Calculated properties

At the r²SCAN level, Zn2Sn3O8 (P63mc, #186) shows an elastic constant (C11) of 308 GPa, an elastic constant (C12) of 131 GPa, an elastic constant (C13) of 85.2 GPa, an elastic constant (C33) of 153 GPa and an elastic constant (C44) of 29.6 GPa.

At the r²SCAN level, LiNbO3-type zinc metatitanate (remark: signs depend on the cell's orientation) shows a second-harmonic coefficient (d33) of -25.6 pm/V, a second-harmonic coefficient (d31) of -0.22 pm/V and a second-harmonic coefficient (d22) of 0.22 pm/V.

According to r²SCAN, Hf3Cu4Si2 (P-62m, #189) has a resistivity at 300 K (a) of 55 μΩ cm and a resistivity at 300 K (c) of 48 μΩ cm.

According to r²SCAN, cadmium(II) oxide (I4/mcm, #140) (remark: without LO-TO splitting) has a highest zone-center phonon of 502 cm⁻¹. In experiments on CdO (rocksalt, Fm-3m), the highest zone-centre phonon is 262 cm⁻¹ (infrared measurements).